First-principles data

At the r2SCAN level, the Sr6Ca2ScO9(2-1-12) surface (P-31m) shows a work function Φ of 2.9 eV.
At the DD-r2SCANH with spin-orbit coupling level, Mg2ZnF6 (P4_2/mnm) shows a minimum direct energy gap less the fundamental gap with the dielectric-dependent hybrid DD-r²SCANH of 0.25 eV.
At the r2SCAN+rVV10 level, the (10-1) surface of CsMoOBr2F3 (C2/m) (remark: perhaps lowered by a distortion) shows a surface energy γ of 0.1 J/m2.
According to r2SCAN+DMFT at 600 K with a fixed double counting, Ti2MnCo3Sb3 (Imm2) (double counting: fixed, bands: r2scan, kelvin: 600) has a relative resistivity variation (assumed scattering rate 1/τ → 0.1/τ) of 10 %, a thermoelectric power factor S²σ of the paramagnetic phase at 600 K from DMFT of 2.7 μW/(cm K²) and a paramagnetic DMFT electronic thermal conductivity at 600 K of 1.5 W/m·K.
At the r2SCAN level, TiRu3O8 (Immm) shows a width of the energy window where the principal components of Re ε differ in sign of 0.00 eV, a C*ab of 2, a CIE 1976 lightness (L*) of 60, an a* of 0.00, a CIELAB b* of -2 and a minimum plasma energy over polarizations of 1.38 eV.
According to r2SCAN, In2GaAsS3 (P3m1) has a theoretical EP at the smallest direct gap of 1.87 eV.
According to r2SCAN, chalcopyrite BeGeN2 has a density of 4.95 g/cc, a signed distance to the hull of all other phases (positive above) of -158 meV per atom and a cohesive energy of 5.07 eV per atom.
At the r2SCAN+rVV10 level, MgZn7Te8 (F-43m) shows a bulk modulus of 50 GPa.
According to HSE06 with spin-orbit coupling where it matters, averaged at 300 K, over all directions, AlSn2NbO6 (R3) has a HSE06 mean hole effective mass mh* of 0.51 m_e.
At the DD-RSH-CAM with spin-orbit coupling level, In2SeS (Cc) shows a theoretical energy gap of 2.1 eV.
According to PBEsol, the AlZr4N3(10-13) surface (P6_3/mmc) has a surface energy γ of 2.2 J/m2.
At the r2SCAN level, the (103) surface of Ta2NbVIr4Ge4 (I-42m) shows a surface energy γ of 2.5 J/m2.
According to PBEsol, the (10-11) surface of Cu7Ge2 (P-62m) has a surface energy γ of 1.1 J/m2.
According to r2SCAN, Hf3ZrN4 (Pm-3m) has a degree of current spin polarization (negative when minority-spin dominated) of 0.00 %, a ħω_p (minimum over directions) of 9.03 eV, a largest principal value of the plasma frequency tensor of 9.03 eV, a ρλ product of 6.8 10⁻¹⁶ Ω m², a minimum ρλ over the transport axes of 6.8 10⁻¹⁶ Ω m² and a ρλ along the worst axis of 6.8 10⁻¹⁶ Ω m².
At the r2SCAN+rVV10 level, Hg2GeS2 (P-4m2) (remark: with spin-orbit coupling) shows a signed distance to the hull of all other phases (positive above) of 88 meV per atom.
According to r2SCAN, Mg2Pt3O8 (P6_3mc) has a cell volume per atom of 11 A^3/atom.
According to Meep, on r2SCAN with the gap of HSE06, Sr2AuSb (Fm-3m) has an extinction ratio of the wire-grid polarizer at 365 nm of 20.0 dB and a wire-grid pass-axis transmission (365 nm) of 64 %.
At the linear response in r2SCAN level, Ti5ZnB4N (Pmmm) shows an electron-phonon coupling constant λ of 0.31.
At the r2SCAN, for the best-conducting or the mean polarisation level, Ba4FeZnN2 (P4/mmm) (remark: above a zero of ε1 at 1.18 eV that is too damped to count) shows a lowest plasmon energy for the most conductive or the average polarisation of 8.44 eV.
According to Eliashberg theory (on r2SCAN's linear response, with PBEsol's spin-orbit correction), Th3PaC4 (Fmm2) (spin-orbit: if heavy) has a superconducting critical temperature Tc (isotropic Migdal–Eliashberg, r2SCAN, with any spin–orbit coupling correction) of 3.5 K, an anisotropic Eliashberg Tc (r2SCAN, with any spin-orbit correction) of 3.4 K, an electron-phonon coupling constant λ of 0.56, an ω_log of 29.6 meV, a γ (r2SCAN, with SOC correction if any) of 13.11 mJ/(mol K²) and a r2SCAN London penetration depth λL in the clean limit, including any SOC correction of 90 nm.
According to phonons alone in r2SCAN, at 300 K, Zr2O (Pnnm) has an electron mean free path λ at 300 K (r2SCAN) of 6.6 nm.
At the HSE06 level, Cu4B4TeSe7 (P1) shows a theoretical energy gap of 2.5 eV.
At the HSE06 level, Bi3NbO7 (C222_1) shows a theoretical smallest valence-to-conduction band separation at the same k-point of 3.19 eV, a theoretical electronic band gap Eg with SOC included of 2.87 eV, a density of 8.48 g/cc and a signed distance to the hull of all other phases (positive above) of 22 meV per atom.
According to r2SCAN+rVV10, Dy9S8F11 (Imm2) has a formation energy of -3.6 eV per atom.
According to HSE06, Cs2Cd3SnSe6 (C2/c) has a theoretical smallest valence-to-conduction band separation at the same k-point of 1.96 eV.
According to PBEsol, TiNiPb (P-4m2) has a magnetization M of 0.0 Bohr magnetons per atom.
According to r2SCAN+rVV10, bixbyite In2O3 (Ia-3) has a cell volume per atom of 13 A^3/atom. Experimentally, it has a volume of 12.94 Å³/atom (diffraction).
According to r2SCAN, TaNbRe2 (Fm-3m) has a shear modulus of elasticity of 148 GPa and a Young modulus of 380 GPa.
At the r2SCAN+U level, KNaMo2O4 (P6_3/mmc) shows a shear modulus of elasticity of 59 GPa and a Young modulus of 150 GPa.
According to Boltzmann equation in r2SCAN, PtSbAs (Pca2_1) (temperature: 300) has a r2SCAN BTE lattice thermal conductivity at 300 K, averaged over x, y and z of 17.46 W/m·K, a lattice thermal conductivity along the least conductive direction at 300 K (BTE, r2SCAN) of 17.04 W/m·K, a ratio of κL in the most conductive direction to that in the least conductive at 300 K (Boltzmann transport, r²SCAN) of 1.05, a mean relative phonon linewidth at 300 K (BTE, r2SCAN) of 0.28 % and a proportion of κL due to wave-like phonon tunnelling at 300 K (Boltzmann equation, r2SCAN) of 0.29 %.
At the phonons at Γ and the response to a field (r2SCAN+rVV10) level, Bi2SeS2 (R-3m) (temperature: 900, carriers: holes, doping: 19) shows an AMSET input static dielectric constant ε0 of 58.1 and an effective polar optical phonon energy ħω_po of 26 meV.
According to r2SCAN, Ti3Ta3N7 (R3) has a bulk modulus of 274 GPa.